First-principles data

EAM (force field) run on CoFe intermetallic in Imma, orthorhombic, biaxial ε_∥ = +1.6%, (001) plane finished: volume = 11.6 Å³/atom; vs lab value: unstrained CoFe (Pm-3m): volume = 11.66 Å³/atom (diffraction)
PET-MAD-S 1.6+D3(BJ) (machine-learned potential) run on BeLu2P2S in P-6m2, hexagonal finished: volume = 22.9 Å³/atom
PET-MAD-S 1.6 (machine-learned potential) run on niobium phosphide Nb5P6 in P63/mcm, hexagonal finished: volume = 16.7 Å³/atom
PET-OMAD-S (machine-learned potential) run on β-Cr2N in P-31m finished: volume = 9.3 Å³/atom; vs lab value: volume = 9.97 Å³/atom (diffraction)
rSCAN run on BSbO4 in I-4, tetragonal finished: volume = 13.1 Å³/atom
PBE+U run on Eu3CoSi2Ge in C2/m, monoclinic finished: volume = 23.7 Å³/atom
r2SCAN run on CsK3Cl4 in Pm-3m, +1.6% biaxial strain in the (001) plane finished: volume = 35.5 Å³/atom
PBE run on WSb2 in Fdd2 finished: volume = 23.6 Å³/atom